Q: What does r2SCAN give for a (010) slab of TiAl2 in Pmmn, no. 59 (7.5 Å film)?
A: The density of states N(E) averaged over approximately E_F ± 0.2 eV is 0.698 states/eV per atom.

Task: estimate the PBEsol result for GdIn in R-3m, no. 166.
Answer: magnetic moment per atom 3.58 μB per atom

Task: estimate the LDA result for Pb3Sc4O9 in R-3m, no. 166.
Answer: harmonic mean of the directional hole effective masses 1.711 m_0

Q: What does PET-OMat-S (machine-learned potential) give for TiNbCo2Cu in Pmc2_1, no. 26?
A: The Debye temperature from elastic wave velocities is 365.7 K.

Task: estimate the PET-OMat-S (machine-learned potential) result for V3C2 in R-3c, no. 167.
Answer: cell volume per atom 10.3 Å^3/atom

Q: What does r2SCAN give for Sc4Al4SO11 in P1, no. 1 (far pair)?
A: The energy of the pair relative to the two isolated defects is -0.550 eV.

Task: estimate the HISS result for a (100) slab of ordered Hf0.5Zr0.5Zn2 in Immm, no. 71 (6.4 Å film) (remark: doubtful: it includes the strain energy of another functional's geometry).
Answer: E_surf 1.86 J m⁻²

Task: estimate the PBEsol result for a (100) film of Ti2In5 (about 10 Å thick, with Ga for the outermost In).
Answer: magnetic moment per atom 0.14 μB per atom

Q: What does r2SCAN give for the (11-20) surface of Ca2MgS3 in P-3m1 (9.7 Å film)?
A: The calculated E_gap is 2.55 eV.

Q: What does HSE06 give for a (11-20) slab of Ce2N2Se in P-3m1, no. 164 (3.9 Å film)?
A: The E_surf is 0.90 J m⁻².

Q: What does HISS give for a gold-on-platinum substitution (4-fold site) in Y2Pt3ZnGa4 in C222, no. 21 (1 in 9)?
A: The density of states N(E) averaged over approximately E_F ± 0.4 eV is 0.387 states/eV per atom.

Q: What does r2SCAN give for a neutral calcium interstitial in Ca2AlO4 in I4/mmm, no. 139 (35-atom cell)?
A: The maximum host-atom displacement Δr_max is 0.519 Å.

Q: What does PBEsol give for the (001) surface of In2GaAlSe6 in C2/c (10.5 Å film)?
A: The calculated E_gap is 1.22 eV.

Q: What does HSE06 give for a (101) slab of RaFAt in P4/nmm, no. 129 (8.3 Å film)?
A: The ionization energy is 4.61 eV.

Task: estimate the PBEsol+DMFT result for Mg2FeCo3 in R-3m, no. 166.
Answer: largest long-lived d-shell local moment in the paramagnetic state 1.833 μB and instantaneous d-shell moment (maximum over sites) 2.311 μB

Q: What does HISS+SOC give for a (100) slab of Sc3Pt2Al in Immm, no. 71 (5.3 Å film)?
A: The density of states N(E) averaged over approximately E_F ± 0.2 eV is 0.387 states/eV per atom.

Q: What does r2SCAN give for neutral copper in an interstitial position in ordered Mg0.75Zn0.25O in Imm2, no. 44 (32-atom cell)?
A: The maximum host-atom displacement Δr_max is 0.179 Å.

Q: What does HSE06 give for the (100) surface of Zn2NBr in Pna21 (6.2 Å film)?
A: The ionization energy is 6.30 eV.

Task: estimate the PBEsol+DMFT result for a neutral Al-on-Ti antisite (site 1 of 2) in Ti2Ir2Co2ZnAl in P-4m2 (32-atom cell).
Answer: largest long-lived d-shell local moment in the paramagnetic state 0.436 μB and instantaneous d-shell moment (maximum over sites) 1.566 μB

Q: What does PET-OMat-S (machine-learned potential) give for Fe2Co5NiPd4 in Cm?
A: The bulk elastic modulus is 143 GPa.

Q: What does MS0 give for a tantalum-on-tungsten substitution (site 2 of 2) in ordered NbWS3.5Te0.5 in P3m1, no. 156 (1 in 6) (remark: doubtful: it includes the strain energy of another functional's geometry)?
A: The substitution energy E_sub is -1.15 eV.

Q: What does EAM (force field) give for Cu2Al5 in I4/mmm, no. 139?
A: The cell volume per atom is 14.4 Å^3/atom.

Task: estimate the HSEsol result for a (10-10) slab of CdGa2HfO6 in P-3m1, no. 164 (8.9 Å film).
Answer: EA 3.82 eV

Q: What does r2SCAN+rVV10 give for MnAlF5 in Cmcm, no. 63?
A: The largest local spin magnetic moment μ_spin is 4.365 μB.
When MnAlF5 (phase not stated) is measured, the ordered moment is 4.05 μB (for Mn, 1.2 K).

Task: estimate the PBEsol+U result for an iron-on-gallium substitution in chalcopyrite AgGaSe2 in I-42d, no. 122 (25% Fe).
Answer: calculated largest energy gap near the Fermi level 0.267 eV and calculated E_LUMO − E_HOMO 0.267 eV
When undoped AgGaSe2 (I-42d) is measured, the band gap is 1.76 eV (single crystal, 295 K, optical absorption edge).

Q: What does HSE06 give for a (010) slab of BaPb4Se5 in Immm, no. 71 (6.2 Å film)?
A: The calculated lowest direct bandgap is 1.820 eV.

Task: estimate the PBE0 result for PbCdSn2Se4 in P2/m, no. 10.
Answer: calculated largest energy gap near the Fermi level 0.302 eV and calculated E_LUMO − E_HOMO 0.302 eV

Task: estimate the LDA result for an yttrium-on-hafnium substitution in HfS3 in P2_1/m, no. 11 (1 in 8) (remark: doubtful).
Answer: net spin magnetization integrated over the cell 0.297 μB and largest local spin magnetic moment μ_spin 0.016 μB

Task: estimate the r2SCAN result for Ti2Nb5Pd in I4/mmm, no. 139.
Answer: cell volume per atom 17.2 Å^3/atom

Task: estimate the r2SCAN result for a tungsten-on-titanium substitution in tialite (Al2TiO5) (1 in 6) (remark: doubtful).
Answer: substitution energy E_sub 5.17 eV

Q: What does r2SCAN give for a (110) slab of Nb4VMn5 in P4/mmm, no. 123 (8.5 Å film) (remark: doubtful: the cells may be in different spin or electronic states, so their differences needn't come from the stated change)?
A: The E_surf is 2.15 J m⁻².

Q: What does PBEsol give for a (11-20) slab of YPtP in P-6m2, no. 187 (10.2 Å film)?
A: The density of states N(E) averaged over approximately E_F ± 0.2 eV is 0.354 states/eV per atom.